rock salt BaSe | DFT-PBEsol | lattice parameter a 6.579 Å | crystal density 5.046 g/cm³ | average nearest-neighbor distance 3.289 Å | shortest Se–X distance (X in the first shell) 3.289 Å | d_max from Se to its first coordination shell 3.289 Å; vs experimental value: a = 6.59 Å (powder, X-ray diffraction), density 5.02 g/cm³ (B1)
ordered Sn₀.₅Si₀.₅O₂ (No. 5), -1% uniaxial strain parallel to [100] | DFT-PBE | d_max from Si to its first coordination shell 1.642 Å | mean ε_trans 0.112 %
ZnCdSe2 (P3m1), +1.2% biaxial strain in the (0001) plane | DFT-r2SCAN | directionally averaged hole effective mass (harmonic mean) 0.306 m0
BaBiO₃ (No. 221) | RPBE | average volume per atom 17.7 Å³/atom; vs experimental value: BaBiO3 (C2/m): volume 16.42 Å³/atom (diffraction)
InGa₂AlP₄ (No. 8) | DFT-PBE | formation energy from the elements -0.40 eV/atom
CuO (No. 131), ε_biax = +4.5% in the (100) plane, all other strains zero | SevenNet-0 (machine-learned potential) | E_strained − E_unstrained 46.58 meV/atom | average of the two in-plane principal stresses (tension taken as positive) 13.89 GPa
TaMoN (No. 156) | SevenNet-l3i5 (machine-learned potential) | K0 272 GPa
bcc Fe (No. 229) | DFT-PBEsol | single-crystal elastic constant C12 175.9 GPa | single-crystal elastic constant C44 125.4 GPa | largest on-site spin moment 2.101 μB | Poisson's ratio (Hill) 0.303 | longitudinal sound speed in the polycrystalline material 6.525 km s⁻¹ | S-wave velocity of the polycrystalline material 3.469 km s⁻¹; vs experimental value: C12 135 GPa (single crystal, 293 K), C44 112 GPa (bcc, single crystal, 298 K), ordered moment 2.175 μB (α, for Fe, 300 K, spin moment), Poisson's ratio 0.28 (welded), longitudinal speed of sound 5.9 km/s (isotropic material), transverse speed of sound 3.23 km/s (293 K, isotropic solid)
TlBi2 (P6/mmm) | vdW-DF-cx (remark: without LO-TO splitting) | highest-frequency Γ mode without LO–TO splitting 78 cm⁻¹
B2 SiRu, (001) in-plane biaxial strain of -1.6% | PET-OMat-S (machine-learned potential) (remark: without LO-TO splitting) | highest-frequency Γ mode without LO–TO splitting 254 cm⁻¹
PbSe, sheet, -1.2% biaxial strain in its plane | DFT-PBEsol | ionization energy 4.27 eV
Ga₂ScBN₄ (No. 8) | HSEsol | computed lowest direct band-gap energy E_dir 3.287 eV
NbReS₂Se₂ (No. 156) | PBE+D3(BJ) | average volume per atom 19.0 Å³/atom
Nb₄CN₃ (No. 156) | PET-MAD-S 1.6 (machine-learned potential) | K0 211 GPa
PtPd₂IrSi₄ (No. 6) | SevenNet-l3i5 (machine-learned potential) | formation energy from the elements -0.63 eV/atom
YScTi₂O₆ (No. 14) | DFT-PBEsol | crystal density 4.698 g/cm³ | average nearest-neighbor distance 2.013 Å | lattice parameter a 5.283 Å | unit-cell parameter b 5.549 Å | length of lattice vector c 9.415 Å | lattice parameter β (conventional cell) 123.5 degrees
Al₃B₅P₈ (No. 25) | optB88-vdW | directionally averaged hole effective mass (harmonic mean) 0.500 m0
WMoS2Se2 (Cm) | r2SCAN+D3(BJ) (remark: doubtful) | effective mass of electrons 0.66 m0
Ba2RuNbO6 (P4/mmm), +3% biaxial strain in the (110) plane, other dimensions held | DFT-PBEsol | mean density of states in a window of roughly ±0.2 eV centred on EF 0.317 states/eV per atom | spin polarization P close to the Fermi level -20.65 % | largest on-site spin moment 0.648 μB | E_strained − E_unstrained 28.39 meV/atom | average of the two in-plane principal stresses (tension taken as positive) 10.85 GPa
ordered Ti₀.₆Zr₀.₄N (No. 166) | DFT (LDA) | average volume per atom 10.1 Å³/atom
PtPdNi₂ (No. 47) | WC | net magnetic moment μ 0.54 Bohr magnetons per atom
NaBiO₂ (No. 166) | DFT-PBE | effective mass of electrons 0.34 m0
TaS₂, 2D sheet | DFT-PBE | work function 5.91 eV
TaC (P3m1) | DFT-PBE | mean density of states in a window of roughly ±0.4 eV centred on EF 0.413 states/eV per atom